Calculated properties

| formula | space group | system | experiment | theory | remark | result |
|---|---|---|---|---|---|---|
| Hf4S5ClSe2 | Cm | close pair | - | r2SCAN+D3(BJ) | - | interaction energy of the pair (negative for attraction) 0.002 eV |
| TaVO5 | P2_1/m | - | - | DFT-LDA | doubtful: it includes the strain energy of another functional's geometry | formation energy -2.88 eV/atom |
| ordered CuGa0.5Al0.5O2(010) slab | C2/m | 5.9 Å film | - | DFT (PBE) | - | mean distance to the nearest neighbour 1.851 Å; distance between the film's outermost nuclei 4.608 Å; shortest distance between two atoms 1.779 Å |
| HfTi2GeO8 | P2/m | V_O^{0} (next to 1 Hf and 2 Ti), 24-atom cell | - | RPBE | - | net spin moment of the cell 0.000 μB; largest spin moment on one atom 0.386 μB |
| RbGeCl3(100) slab | P2_1/m | 5.5 Å film | - | SCAN | doubtful: it includes the strain energy of another functional's geometry | surface energy 0.12 J/m2 |
| HfSiC2(11-20) slab | P3m1 | 8.4 Å film | - | PW91 | - | calculated band gap 1.22 eV |
| PbHfO3 | Pbam | In substituting for Pb (4-fold site), 1 in 8 | undoped PbHfO3 (perovskite, Pbam): band gap = 3.4 eV (optical measurement) | r2SCAN+rVV10 | doubtful | calculated widest gap near the Fermi level 1.008 eV |
| ordered Zr0.5Ti0.5O2 | P2/c | - | - | SevenNet-0+D3(BJ) (machine-learned potential) | - | volume 13.1 Å³/atom |
| L10 CoPt(110) slab | P4/mmm | 5.6 Å film | - | DFT (PBEsol) | - | density of states within about 0.2 eV of the Fermi level 1.678 states/eV per atom; spin polarisation near the Fermi level -66.10 %; largest spin moment on one atom 2.005 μB |
| Ga3As2Sb(010) slab | Imm2 | 18.5 Å film | - | DFT (PBE) | doubtful: it includes the strain energy of another functional's geometry | surface energy 0.56 J/m2 |
| Hf6C5 | C2/m | - | - | PET-OMAD-S (machine-learned potential) | without LO-TO splitting | highest zone-center phonon 662 cm-1 |
| ordered Bi2S1.5Te1.5 | C2/m | 2D sheet, 1 layer | - | PBE+D3(BJ) | - | cleavage energy 0.38 J/m2 |
| AlGa3N4 | P3m1 | neutral Ga vacancy (site 2 of 3), 32-atom cell | - | r2SCAN meta-GGA | - | mean outward shift of the defect site's first shell of neighbours 0.186 Å; largest shift of a host atom 0.243 Å |
| Ge2BiSbTe5(010) slab | Cm | 6.0 Å film | - | DFT (PBEsol) | - | calculated band gap 0.63 eV |
| Na4Li2MnCl8 | I4/mmm | - | - | r2SCANh | - | calculated widest gap near the Fermi level 5.196 eV; calculated gap between filled and empty levels 5.196 eV; largest spin moment on one atom 4.501 μB |
| rutile SnO2 | P42/mnm | neutral O vacancy, 24-atom cell, O-rich | - | DFT-LDA | - | formation energy 4.38 eV |
| NbW2Si6 | C2/m | - | - | DFT (PBE) | - | lattice constant a 8.613 Å; lattice constant b 3.245 Å; lattice constant c 9.748 Å |
| Si2CGe(11-20) slab | P3m1 | 6.8 Å film | - | DFT (PBEsol) | - | mean distance to the nearest neighbour 1.990 Å; distance between the film's outermost nuclei 6.761 Å; shortest distance between two atoms 1.821 Å |
| InGa2AsP2 | P4mm | - | - | DFT (PBEsol) | doubtful: it includes the strain energy of another functional's geometry | energy of mixing from In3AsP2 and Ga3AsP2 in the P4mm structure 23.08 meV/atom |
| Rb2CdI4 | I4/mmm | - | - | DFT (PBEsol) | - | formation energy -1.25 eV/atom |
| ordered Mg0.5Cd0.5S | R-3m | In_Cd, 1 in 7 | - | r2SCAN meta-GGA | - | lattice constant a 3.777 Å; lattice constant c 18.56 Å; mean distance from the doped site to its 6 nearest neighbours 2.723 Å; change in volume per atom 0.649 % |
| IrCo3Si4 | R3 | neutral Si vacancy (next to 5 Co, 2 Ir and 6 Si), 32-atom cell, from the pure elements | - | DFT (PBE) | - | formation energy 1.97 eV |
| Ni3Sn4 | C2/m | (001) surface, 14.9 Å film | - | DFT-LDA | - | mean distance to the nearest neighbour 2.524 Å; distance between the film's outermost nuclei 13.01 Å; shortest distance between two atoms 2.436 Å |
| TaNb2CN2 | Pm | - | - | DFT (PBE) | - | formation energy -0.90 eV/atom |
| MgNi4S6(0001) slab | R-3 | 16.0 Å film | - | DFT (PBEsol) | - | work function 5.10 eV |
| BiSbS3 | R3m | - | - | GLLB-SC | - | calculated smallest direct gap 0.973 eV |
| 3C-SiC(110) slab | F-43m | 12.4 Å film, hydrogen-capped | - | DFT (PBE) | - | electron affinity 3.25 eV |
| ordered Ge1.5Si1.5N4 | R3 | Si_Ge^{0}, 28-atom cell, from the pure elements | - | PBE+D3(BJ) | doubtful: it includes the strain energy of another functional's geometry | formation energy -2.84 eV |
| InGa4Al2Sb7 | P1 | Ge substituting for Al (site 2 of 2), 1 in 4 | - | MACE-MPA-0+D3(BJ) (machine-learned potential) | - | substitution energy 0.78 eV |
| RhCo(11-20) slab | P-6m2 | 5.3 Å film | - | DFT (PBE) | - | mean distance to the nearest neighbour 2.469 Å; distance between the film's outermost nuclei 4.034 Å; shortest distance between two atoms 2.417 Å |
| Te11Se | C2 | - | - | PBE+D3 | doubtful: it includes the strain energy of another functional's geometry | energy of mixing from Te and Se in the P3121 structure -1.653 meV/atom |
| LiAg | I41/amd | (001) surface, 6.0 Å film | - | DFT (PBE) | - | calculated band gap 0.00 eV |